DFT results

With HSE06@PBE, we obtain for a (110)-oriented surface of α-cesium chloride (space group Pm-3m, No. 221) (d_slab = 17.2 Å) a calculated bandgap energy of 5.69 eV. Experiment gives bulk CsCl (Pm-3m) a band gap of 8.2 eV. With PBE+D3(BJ), we obtain for a two-dimensional structure of hexagonal zirconium diselenide (space group P63/mmc, No. 194) (1 layer thick) a calculated bandgap energy of 0.78 eV. As measured, ZrSe2 (P-3m1) has a band gap of 1.1 eV (film, doped, 1 layer, 300 K, ARPES). With DFT (PBEsol), we obtain for monoclinic CHf3N3Zr (space group Cm, No. 8) a calculated bandgap energy of 0.00 eV. With PBE0@PBE, we obtain for orthorhombic ClHgS2Sb (space group Pnma, No. 62) a calculated bandgap energy of 2.55 eV. With PBE0@PBE, we obtain for a (111)-oriented surface of antifluorite lithium selenide (d_slab = 10.3 Å) a calculated bandgap energy of 4.73 eV. Calculations on the (11-20) surface of AlB2P3 (space group P3m1) (6.8 Å film) with HSEsol yield a calculated bandgap energy of 1.36 eV. With HSE06@PBE, we obtain for a (010)-oriented surface of orthorhombic zinc chloride (space group Pna21, No. 33) (d_slab = 11.7 Å) a calculated bandgap energy of 5.17 eV. With DFT (LDA), we obtain for cubic Rb3Bi (space group Fm-3m) (remark: doubtful: the gap is so narrow that the bands may be crossed or inverted) a calculated bandgap energy of 0.12 eV. Calculations on a sheet of PbSnS2 (space group Amm2) (3 layers) with r2SCAN+rVV10 yield a calculated bandgap energy of 0.31 eV. In the lab, bulk PbSnS2 (Pnma) shows an optical gap of 1.05 eV. With SCAN, we obtain for a two-dimensional structure of gallium(II) sulfide a calculated bandgap energy of 2.87 eV. Calculations on a (11-20)-oriented surface of LiNbO3-type lithium tantalate (d_slab = 7.7 Å) with HSE06@PBE yield a calculated bandgap energy of 4.94 eV. As measured, bulk LiTaO3 (R3c) has a band gap of 4.8 eV (powder, UV-vis diffuse reflectance). Calculations on InGaP2 (space group Pmn21) with HSEsol yield a calculated bandgap energy of 1.70 eV. Measurements on InGaP2 (phase not stated) find a band gap of 1.83 eV (p-type). With HSE03, we obtain for InGaSSe (space group R3m) a calculated bandgap energy of 1.12 eV. Calculations on La2FeAlO6 (space group R-3) with HSEsol (remark: not the ground state) yield a calculated bandgap energy of 3.64 eV. Calculations on a (11-20)-oriented surface of rhombohedral sodium ferrite (space group R-3m, No. 166) (d_slab = 7.1 Å) with DFT (r2SCAN) yield a calculated bandgap energy of 0.00 eV. With DFT (PBEsol), we obtain for SrHg (space group Pm-3m) a calculated bandgap energy of 0.00 eV. With DFT (PBEsol), we obtain for a two-dimensional structure of lead(II) oxide a calculated bandgap energy of 2.64 eV. Calculations on SiS2 (space group Pa-3) with PW91 (remark: doubtful: the cells may differ in a second way, such as a distortion that only some of them made, so their differences needn't come from the stated change) yield a calculated bandgap energy of 0.00 eV. With HSE06@PBE, we obtain for a (10-10)-oriented surface of trigonal rubidium hexafluorostannate (space group P-3m1, No. 164) (d_slab = 5.4 Å) a calculated bandgap energy of 7.56 eV. With LAK, we obtain for the (110) surface of AlN (space group Fm-3m) (10.0 Å film) a calculated bandgap energy of 1.53 eV. When bulk AlN (P63mc) is measured, the band gap is 6.28 eV. With RPBE, we obtain for a (110)-oriented surface of CsCl-type nickel monoaluminide (d_slab = 6.1 Å) a calculated bandgap energy of 0.00 eV. As measured, bulk NiAl (CsCl structure, Pm-3m) has a band gap of 0 eV (metallic, no gap). Calculations on a (10-10)-oriented surface of Fe2P-type GePt2 (space group P-62m, No. 189) (d_slab = 11.8 Å) with DFT (PBE) yield a calculated bandgap energy of 0.00 eV. Calculations on the (11-20) surface of Al2AsBi (space group P3m1) (4.2 Å film) with hybrid DFT (HSE06) yield a calculated bandgap energy of 2.17 eV. Calculations on Cs2MnHgF6 (space group Fm-3m) with DFT (PBEsol) yield a calculated bandgap energy of 1.43 eV. With DFT (LDA), we obtain for the (110) surface of tetragonal LaVO4 (space group I41/amd) (10.5 Å film) a calculated bandgap energy of 2.76 eV. As measured, bulk LaVO4 (monoclinic monazite, P21/c) has a band gap of 3.4 eV (powder, 300 K, diffuse reflectance). With DFT (r2SCAN), we obtain for hexagonal Li2NaSb (space group P63mc, No. 186) a calculated bandgap energy of 1.21 eV. With rev-vdW-DF2, we obtain for a two-dimensional structure of monoclinic ordered ZrS0.5Se1.5 (space group Cm, No. 8) (2-layer slab) a calculated bandgap energy of 0.40 eV. Calculations on orthorhombic Mg2O3Zn (space group Immm, No. 71) with HSE06@PBE yield a calculated bandgap energy of 4.77 eV. Calculations on a (100)-oriented surface of orthorhombic AsGa2InP2 (space group Imm2, No. 44) (d_slab = 6.1 Å) with DFT (PBE) yield a calculated bandgap energy of 0.52 eV. With HSE03, we obtain for the (100) surface of Bi2O2S (space group I4/mmm) (3.8 Å film) a calculated bandgap energy of 2.33 eV. Calculations on the (11-20) surface of PbCdTe2 (space group R-3m) (8.8 Å film) with DFT (PBEsol) yield a calculated bandgap energy of 0.48 eV. Calculations on orthorhombic GePdPtSi (space group Pmn21, No. 31) with PW91 yield a calculated bandgap energy of 0.00 eV.